Calculated properties

Within DFT-HSE06, Pb4SSe3 [P-6m2] is found to have a calculated minimum vertical band gap of 1.721 eV. When NbNaO3 (Pbcm) is measured, the smallest direct gap is 4.45 eV (295 K, spectroscopic ellipsometry). T1-phase NbNaO3 [#63] was studied in DFT-PBEsol, where its calculated minimum vertical band gap equals 1.797 eV. Cd2Hf [#227] was studied in DFT-r2SCAN, where its V/N equals 20.7 Å3/atom. Within DFT-PBEsol, Si2CGe [#122] (+1.5% biaxial strain in the (100) plane) is found to have a cell length c of 9.763 Å, a density of 3.848 g cm⁻³, a mean nearest-neighbor separation of 2.059 Å, a min. Ge–1NN distance of 2.374 Å, a longest Ge–neighbour distance in the first coordination sphere of 2.379 Å and an ε_⊥ (normal to the (100) plane) of -1.141 %. MoNbS2Se2 [#156] was studied in PBE+D3(BJ), where its V/N equals 19.1 Å3/atom. ScZn2Se3F [P-6m2] (at 8 GPa) was studied in DFT-r2SCAN, where its cell parameter a equals 3.681 Å, its cell length c equals 9.749 Å, its density equals 6.266 g cm⁻³, its mean nearest-neighbor separation equals 2.447 Å, its min. Se–1NN distance equals 2.569 Å and its longest Se–neighbour distance in the first coordination sphere equals 2.872 Å. Within rev-vdW-DF2, In2S3 [#9] is found to have a hole effective mass (harmonic mean over directions) of 0.605 m0. ZnCdNCl [#156] was studied in DFT (LDA), where its enthalpy of formation equals -0.23 eV per atom. B2 CoZr was studied in DFT-PBEsol, where its net magnetization equals 0.21 μB per atom. In experiments on Fe (α, bcc, Im-3m), the density is 7.87 g/cm³ (298 K). Within DFT-PBE, Fe [#139] is found to have a cell parameter a of 2.422 Å, a cell length c of 3.700 Å, a density of 8.545 g cm⁻³ and a mean nearest-neighbor separation of 2.422 Å. Within PET-OMAD-S (machine-learned potential), Rh2TiZn [#225] is found to have an enthalpy of formation of -0.77 eV per atom. Within optB88-vdW, CdSnO2 [#99] (remark: doubtful: it relaxed to a cell whose proportions differ from the given one's by over 8%) is found to have a V/N of 17.2 Å3/atom. B4 MgO was studied in DFT-PBE, where its electron effective mass equals 0.35 m0. A sheet of Sn4Se3STe4 (+2% biaxial strain in its plane) was studied in r2SCAN+D3(BJ) (remark: doubtful), where its vacuum work function equals 5.82 eV. As measured, AlNi (CsCl structure, Pm-3m) at ambient pressure has a band gap of 0 eV (metallic, no gap). Within WC, B2 AlNi [#221] (at 4 GPa) is found to have a calculated E_g of 0.00 eV. Within PW91, Cd4SSeTe2 [#6] (at 1.5 GPa) (remark: doubtful) is found to have a hole effective mass (harmonic mean over directions) of 0.450 m0.